Simulation summary

revPBE run on CaO finished: V/N = 14.4 Å³/atom; vs experiment: volume 13.91 Å³/atom (diffraction)
DFT (PBEsol) run on orthorhombic NbTaHf2C4 (space group Imma, No. 74), ordered Imma structure with 46% unlike-atom pairs (remark: doubtful: it includes the strain energy of another functional's geometry) finished: ΔEf = -0.91 eV atom⁻¹
PBE+U run on orthorhombic VTiO4 (space group Cmmm, No. 65), under biaxial strain of +0.8% in the (100) plane finished: largest local spin magnetic moment μ_spin = 0.984 μB
WC run on orthorhombic SiO2 (space group Ima2, No. 46) (remark: doubtful) finished: harmonic average of the effective mass of holes over crystal directions = 4.492 m_e
DFT-LDA run on hexagonal AlScN2 (space group P-6m2, No. 187), +3% shear deformation between [1-100] and [0001] finished: lowest zone-centre optic mode frequency (negative when imaginary) = -54.35 1/cm, average electronic part of the relative permittivity = 6.275
DFT (PBEsol) run on hexagonal AlAg2BC2 (space group P-6m2, No. 187) finished: calculated band-gap energy = 0.00 eV
DFT (PBE) run on Er2CoNi6As4 (space group Pmn21) finished: ΔEf = -0.64 eV atom⁻¹
MACE-MPA-0 (machine-learned potential) run on monoclinic Cu5In3O4 (space group Pm, No. 6), at 1.5 GPa finished: V/N = 15.6 Å³/atom
r2SCAN meta-GGA run on rhombohedral ZnMgO2 (space group R-3m, No. 166) finished: shear modulus (VRH average) = 91.72 GPa, modulus of elasticity (Hill average) = 235.0 GPa, relative energy vs. the Pmn21 polymorph = -2.22 meV per atom
RPBE run on orthorhombic AsTaO4 (space group Cmmm, No. 65) finished: calculated band-gap energy = 0.88 eV
DFT (PBEsol) run on orthorhombic Fe4Se3Te (space group Pmm2, No. 25), ε_biax = +2% in the (001) plane, all other strains zero (remark: doubtful) finished: spin polarisation in the vicinity of the Fermi level = -38.02 %, energy difference ΔE with respect to the unstrained lattice = 6.885 meV per atom
HSE06 hybrid DFT run on trigonal Sc2Ge2Se5 (space group P-3m1, No. 164) finished: calculated band-gap energy = 1.19 eV
DFT (PBEsol) run on BaReO3 (space group P63mc), +2% biaxial strain in the (0001) plane, other dimensions held finished: density of states within about 0.2 eV of the Fermi energy = 0.488 states/eV per atom, energy difference ΔE with respect to the unstrained lattice = 4.952 meV per atom, ⟨σ∥⟩ (tension positive) = 2.727 GPa
GW (G0W0@LDA) run on hexagonal InBe2N2Cl (space group P-6m2, No. 187) finished: calculated band-gap energy = 2.49 eV
MACE-MPA-0 (machine-learned potential) run on tetragonal SnSiC2 (space group P-4m2, No. 115), ε_biax = +3% in the (110) plane, all other strains zero (remark: without LO-TO splitting) finished: highest-frequency Γ mode without LO–TO splitting = 586 1/cm
PET-OMat-S (machine-learned potential) run on Ag6InSn (space group P4/mmm), +3% biaxial strain in the (001) plane, other dimensions held finished: energy difference ΔE with respect to the unstrained lattice = 14.55 meV per atom, ⟨σ∥⟩ (tension positive) = 3.702 GPa
r2SCAN+D3(BJ)-ATM run on trigonal Zn4S3Se (space group P3m1, No. 156) finished: lowest zone-centre optic mode frequency (negative when imaginary) = 49.66 1/cm
r2SCAN meta-GGA run on Sr4Fe6MoO16 (space group Fmm2) finished: largest local spin magnetic moment μ_spin = 3.960 μB
GFN1-xTB (tight binding) run on NbWMo2S8 (space group Pmm2) finished: calculated band-gap energy = 0.00 eV
LAK run on InGaAl2Sb4 (space group P1), Cm order with 54% unlike pairs (remark: doubtful: it includes the strain energy of another functional's geometry) finished: total energy with respect to the Cm configuration with 46% unlike-atom pairs = 0.135 meV per atom
r2SCAN meta-GGA run on monoclinic Nb4TaZrN6 (space group C2/m, No. 12), under biaxial strain of +2% in the (100) plane finished: lattice parameter a = 16.02 Å, unit-cell parameter b = 3.194 Å, lattice constant c = 5.544 Å, calculated density = 8.994 g/cm3, average nearest-neighbor distance ⟨dNN⟩ = 2.209 Å, minimum distance from Zr to its nearest neighbors = 2.189 Å
MACE-MPA-0 (machine-learned potential) run on marcasite-type RuP2 (space group Pnnm) (remark: without LO-TO splitting) finished: highest-frequency Γ mode without LO–TO splitting = 419 1/cm
DFT (PBE) run on rhombohedral Al2S3 (space group R-3c, No. 167), under biaxial strain of +1.5% in the (0001) plane finished: low-frequency dielectric constant = 16.6
DFT (PBE) run on rhombohedral VNbTa2C3 (space group R3m, No. 160), at 10 GPa finished: V/N = 11.5 Å³/atom